DFT results

When a (11-20) film of GaAl2Sb3 (about 9 Å thick ({110} on the underlying cubic axes), with P for the outermost Sb) is calculated with DFT-PBEsol, the avg. NN distance rNN is 2.451 Å, the thickness excluding van der Waals radii is 6.265 Å and the minimum distance d_min from a substitution site to any atom in the rest of the slab is 2.345 Å.
We ran DFT-PBE on a (001)-oriented monoclinic YNbO4 surface (space group P2/c, No. 13) (10.6 Å thick) and found that its surface energy γ is 0.82 J/m^2.
When a sheet of MgPbO2 (space group P4mm) (2 layers) is calculated with PBE0@PBE, the electron affinity is 1.92 eV.
When tetragonal TiMoN (space group I4_1md, No. 109) is calculated with DFT-PBE, the electronic density of states near the Fermi level (within about 0.2 eV) is 0.817 states/eV per atom.
We ran PET-OMAD-S (machine-learned potential) on tetragonal RuCuAl2 (space group P4/mmm, No. 123) and found that its B0 is 159 GPa.
When a (111)-oriented cubic PbF2 surface (space group Fm-3m, No. 225) (13.8 Å thick) is calculated with TPSS (remark: doubtful: it includes the strain energy of another functional's geometry), the surface energy γ is 0.17 J/m^2.
We ran PBE+D3(BJ) on a nanosheet of hexagonal ReSTe (space group P6_3mc, No. 186) (thickness 1 layer) and found that its E_f is 0.03 eV per atom.
We ran DFT-PBE on a neutral S vacancy defect (VS) in rock-salt YS (32-atom simulation cell) and found that its average displacement of first-nearest-neighbor atoms away from the defect site is 0.016 Å and its max. displacement of host atoms is 0.016 Å.
When monoclinic GaVTe4 (space group P2/m, No. 10) is calculated with HSEsol, the maximum spin magnetic moment on a single atom is 1.863 μ_B.
When cubic Y3InN4 (space group Pm-3m, No. 221) is calculated with DFT (LDA) (remark: doubtful: it includes the strain energy of another functional's geometry), the E_f is -1.55 eV per atom.
We ran DFT (LDA) on hexagonal TaMoS2Se2 (space group P-6m2, No. 187) (remark: doubtful) and found that its electronic density of states near the Fermi level (within about 0.4 eV) is 0.401 states/eV per atom.
We ran DFT-PBE on rhombohedral CSi3 (space group R3m, No. 160) and found that its electronic density of states near the Fermi level (within about 0.2 eV) is 0.221 states/eV per atom and its ⟨vF⟩ is 7.973 10⁵ m/s.
When neutral antisite Ta on the Be sublattice (TaBe) (14-fold site) in monoclinic Be12Ta (space group C2/m, No. 12) (Be-rich limit, 26-atom supercell) is calculated with DFT-PBE (remark: doubtful: it includes the strain energy of another functional's geometry), the energy of formation is 3.51 eV.
When LiBO2 (P21/c) is measured, the optical gap is 7.56 eV (vacuum-UV transmission cutoff). When alpha-LiBO2 is calculated with HSE06@PBE, the theoretical energy band gap is 7.55 eV.
We ran hybrid DFT (HSE06) on a nanosheet of rhombohedral BiSbSe3 (space group R3m, No. 160) (layer count 3) and found that its theoretical energy band gap is 0.55 eV.
When neutral antisite Ta on the B sublattice (TaB) (site 2 of 2) in tetragonal B2TaNbO8 (space group I-4m2, No. 119) (48-atom simulation cell) is calculated with DFT-PBE, the cell spin magnetic moment is 2 μ_B and the maximum spin magnetic moment on a single atom is 0.529 μ_B.
In the lab, ZrO2 (phase not stated) shows an electron affinity of 2.4 eV. We ran DFT-PBE on a (100)-oriented tetragonal ZrO2 surface (3.6 Å thick) and found that its electron affinity is 2.50 eV.
When Pb incorporated on the Ga sublattice (PbGa) (site 2 of 2) in triclinic InGa2Al3N6 (space group P1, No. 1) (1 in every 4 substituted) is calculated with PET-OMAD-S (machine-learned potential), the ΔE_sub is 4.06 eV.
We ran rSCAN on monoclinic Ta3Nb2VAsP5 (space group Cm, No. 8) (remark: doubtful: it includes the strain energy of another functional's geometry) and found that its E_f is -0.98 eV per atom.
When monoclinic Si2Se3S (space group C2, No. 5) is calculated with PET-OMat-S (machine-learned potential), the S-wave velocity of the polycrystalline material is 2.003 km/s and the elastic Debye temperature θD is 220.7 K.
We ran MACE-MPA-0 (machine-learned potential) on a (100)-oriented monoclinic MgSiO3 surface (space group C2/m, No. 12) (20.7 Å thick) and found that its surface energy γ is 0.86 J/m^2.
We ran DFT (r2SCAN) on a (110)-oriented orthorhombic HfTiSi4 surface (space group F222, No. 22) (4.2 Å thick) and found that its electronic density of states near the Fermi level (within about 0.2 eV) is 0.360 states/eV per atom.
We ran PBEsol+D3(BJ) on a (101)-oriented tetragonal NaInTe2 surface (space group I4/mcm, No. 140) (10.8 Å thick) (remark: doubtful: it includes the strain energy of another functional's geometry) and found that its surface energy γ is 0.72 J/m^2.
We ran DFT-PBEsol on Au substituting for Ni in Ni3C (space group R-3c) (1 in 24) and found that its ΔE_sub is 1.62 eV.
We ran DFT (LDA) on a sheet of SnSb2Te4 (space group R-3m) (2 layers) and found that its electron affinity is 4.46 eV.
We ran PW91 on a neutral In vacancy defect (VIn) in delafossite AgInO2 (28-site supercell, all Δμ = 0 relative to the elemental phases) (remark: doubtful: it includes the strain energy of another functional's geometry) and found that its energy of formation is 7.38 eV.
We ran DFT-PBEsol on a neutral H interstitial in LiGaSiO4 (space group C2/m) (28-atom cell, from the pure elements) and found that its energy of formation is 2.28 eV.
We ran r²SCAN+SOC on Ge incorporated on the Si sublattice (GeSi) in fluorite-type CoSi2 (space group Fm-3m, No. 225) (1 in every 16 substituted) and found that its ΔE_sub is 0.77 eV.
When Sb incorporated on the Bi sublattice (SbBi) (next to 2 La, 7 Li and 1 Y) in monoclinic Li6LaYBi4 (space group P2/m, No. 10) (1 in every 8 substituted) is calculated with DFT-PBEsol (remark: doubtful: it includes the strain energy of another functional's geometry), the ΔE_sub is -0.36 eV.
When the (010) surface of TiTaGe2 (space group Amm2) (7.5 Å film) is calculated with DFT-PBEsol, the work function φ is 3.79 eV.
We ran SevenNet-l3i5 (machine-learned potential) on a neutral Cu vacancy defect (VCu) in hexagonal ThCu2H2 (space group P6/mmm, No. 191) (30-site supercell, all Δμ = 0 relative to the elemental phases) and found that its energy of formation is 0.70 eV.
When Mg incorporated on the Ga sublattice (MgGa) in cubic GaIn3N4 (space group P-43m, No. 215) (1 in every 4 substituted) is calculated with PBEsol+D3 (remark: doubtful: it includes the strain energy of another functional's geometry), the ΔE_sub is 0.55 eV.